Calculations on monoclinic MgCdZn$_{4}$O$_{6}$ [No. 8] with DFT-HSE06 yield a calculated smallest direct gap of 2.376 eV. With DFT-r2SCAN, we obtain for tetragonal ordered Hf$_{0.5}$Ti$_{0.5}$S$_{2}$ [No. 115] a calculated smallest direct gap of 0.615 eV. Calculations on zinc-blende aluminum nitride (+0.75% isotropic strain within the (111) plane) with GW (G0W0 from PBEsol) yield a calculated smallest direct gap of 5.574 eV. When AlN (F-43m) is measured, the smallest direct gap is 5.93 eV (film, spectroscopic ellipsometry). With non-SCC DFTB+LJ (tight binding), we obtain for an isolated sheet of MoS$_{2}$ (molybdenum disulfide) (+1.2% in-plane biaxial strain) a calculated smallest direct gap of 1.481 eV. With HSE06@PBE, we obtain for FeSi-type RuSi [P213] (remark: doubtful: the step to a band edge, which was taken from another method's bands, may not hold here) a calculated smallest direct gap of 0.451 eV. Experiment gives RuSi (P213) a band gap of 0.31 eV (activated resistivity). With HSE06@PBE, we obtain for tetragonal hafnium oxide (+1% isotropic strain within the (001) plane) a calculated smallest direct gap of 6.468 eV. Measurements on unstrained HfO2 (monoclinic, P21/c) find a smallest direct gap of 5.61 eV (powder, 300 K, diffuse reflectance). With DFT-PBE, we obtain for Hf2GeO6 [Immm] a calculated smallest direct gap of 1.100 eV. With DFT-HSE06, we obtain for trigonal YScGaN$_{3}$ [No. 156] a calculated smallest direct gap of 2.956 eV. With PBEsol+SOC, we obtain for ZB indium phosphide (-2% isotropic strain within the (001) plane) a calculated smallest direct gap of 0.350 eV. As measured, unstrained InP (F-43m) has a band gap of 1.42 eV (Varshni fit to 0 K). Calculations on tetragonal ordered ZnS$_{0.5}$Se$_{0.5}$ [No. 115] (+1% isotropic strain within the (001) plane) with LDA (VWN) yield a calculated smallest direct gap of 1.210 eV. Calculations on orthorhombic ZrO$_{2}$ (zirconia) [No. 29] (+1.5% [010] uniaxial strain) with HSE06@PBE yield a calculated smallest direct gap of 6.036 eV. Experiment gives unstrained ZrO2 (monoclinic, P21/c) a smallest direct gap of 5.3 eV (electron energy loss spectroscopy). Calculations on tetragonal LiAlSn$_{2}$P$_{4}$ [No. 82] (P = 6 GPa) with DFT-PBE yield a calculated smallest direct gap of 1.387 eV.